Y6FeO12 [R-3] by LDA (remark: doubtful: it includes the strain energy of another functional's geometry) → ΔHf -3.3 eV/atom
WHf₂O₆ [#5] by LDA → calculated Eg 0.4 eV
BeTl₂GeTe₄ [#121], ordered I4̄2m structure with 33% unlike-atom pairs by HSE06 → calculated Eg 0.0 eV
MgZn₃S₃Te [#156], +6.75% shear, axes [0001] and [11̄00] by r²SCAN → CBM effective mass 0.21 m₀
WAlO4 [Pmmm] by r²SCAN → mean atomic volume 10 Å³ per atom; vs observed: WAlO4 (C2/m): volume 9.78 Å³/atom (diffraction)
C12H8AgN5O3 [C2], at 4.5 GPa by PET-OMat-S+D3(BJ) (machine-learned potential) → mean atomic volume 9 Å³ per atom; vs observed: C12H8AgN5O3 (C2) at ambient pressure: volume 11.46 Å³/atom (293 K, diffraction)
KTaO3 [Cmmm] by PBEsol → directional harmonic mean hole mass ⟨1/mh*⟩⁻¹ 2.107 m₀, Hill shear modulus 62.95 GPa, E_VRH 164.4 GPa, ν (Hill average) 0.306, longitudinal wave velocity of the polycrystalline aggregate 5.801 km/s; vs observed: KTaO3 (Pm-3m): shear modulus 124 GPa, Young's modulus 316 GPa, Poisson's ratio 0.27
Pb2SiO4 [Pnma], at 2.5 GPa by SevenNet-0 (machine-learned potential) → mean atomic volume 15 Å³ per atom; vs observed: Pb2SiO4 (C2) at ambient pressure: volume 16.01 Å³/atom (diffraction)
Cr₄AgZnS₈ [#216] by r²SCAN → elastic constant C44 31.33 GPa, maximum local spin moment 2.855 Bohr magnetons, ν (Hill average) 0.367, longitudinal wave velocity of the polycrystalline aggregate 5.537 km/s, shear sound speed (polycrystalline) 2.540 km/s, θD from the mean sound velocity 323.6 K
zinc molybdenum oxide [#15] by r2SCAN+rVV10 → calculated minimum direct band gap 3.195 eV; vs observed: ZnMoO4 (wolframite, P2/c): band gap 3.22 eV
MnFe₃Ge₄ [#146] by PET-OMat-S (machine-learned potential) → Hill shear modulus 76.64 GPa, E_VRH 190.6 GPa, elastic constant C11 232.6 GPa, elastic constant C12 78.49 GPa, elastic constant C13 64.02 GPa, elastic constant C33 236.2 GPa
Ca2MgRhO6 [R-3], -3.6% biaxial strain in the (0001) plane by OFR2 (remark: not the ground state) → magnetic moment per atom 0.0 Bohr magnetons per atom
Fe₂NiB₃ [#155], fixed Fe₂RuB₃ cell by PET-OMat-S (machine-learned potential) → elastic constant C44 147.4 GPa, ν (Hill average) 0.358, longitudinal wave velocity of the polycrystalline aggregate 6.272 km/s, shear sound speed (polycrystalline) 2.949 km/s, θD from the mean sound velocity 477.8 K
BaSr₂AlO₄F [#140], -1.6% (110) biaxial strain by PBEsol → directional harmonic mean hole mass ⟨1/mh*⟩⁻¹ 1.771 m₀, energy relative to the unstrained structure 4.888 meV/atom, mean in-plane stress σ∥ (positive = tensile) -3.450 GPa
C₁₃H₁₀N₄Se₅ [#5] by rVV10 → CBM effective mass 2.15 m₀
FeNi2Au [R-3m], +1.5% biaxial strain in the (0001) plane, other dimensions held by r²SCAN → mean density of states in a window of roughly ±0.2 eV centred on EF 0.834 states/eV per atom, Fermi velocity averaged over the Fermi surface 3.774 10⁵ m/s, spin polarization around the Fermi energy -66.88 %, maximum local spin moment 3.145 Bohr magnetons
Mo₂IrCo₅ [#38], +2.25% shear, axes [010] and [100] by rev-vdW-DF2 → mean density of states in a window of roughly ±0.2 eV centred on EF 0.857 states/eV per atom, spin polarization around the Fermi energy 2.09 %, maximum local spin moment 0.552 Bohr magnetons, energy relative to the unstrained structure 2.287 meV/atom, stress in shear 2.722 GPa
Sr₂PtH₄ [#139] by PBEsol → elastic constant C13 26.00 GPa, elastic constant C33 88.81 GPa, elastic constant C44 20.05 GPa, ν (Hill average) 0.266, longitudinal wave velocity of the polycrystalline aggregate 3.622 km/s, shear sound speed (polycrystalline) 2.045 km/s
BaMnSb₂O₈ [#12] by MACE-MPA-0 (machine-learned potential) → Hill shear modulus 23.74 GPa, E_VRH 60.25 GPa, ν (Hill average) 0.269, longitudinal wave velocity of the polycrystalline aggregate 3.966 km/s, shear sound speed (polycrystalline) 2.229 km/s, θD from the mean sound velocity 291.1 K
BaCuZn₃ [#221] by HSE06 → calculated Eg 0.0 eV
C₇H₄Cl₂O [#4] by rVV10 (remark: without LO-TO splitting) → highest optical phonon frequency at Γ 3128 1/cm
NiZn₂Cu₄ [#160] by HSE06 → calculated Eg 0.0 eV
Hf₄Zr₂FeAs₂ [#38] by r2SCAN+SOC → mean density of states in a window of roughly ±0.2 eV centred on EF 0.782 states/eV per atom
PdPtCoTe₆ [#149] by MACE-MPA-0 (machine-learned potential) → elastic constant C44 14.61 GPa, ν (Hill average) 0.320, longitudinal wave velocity of the polycrystalline aggregate 3.021 km/s, shear sound speed (polycrystalline) 1.555 km/s, θD from the mean sound velocity 177.1 K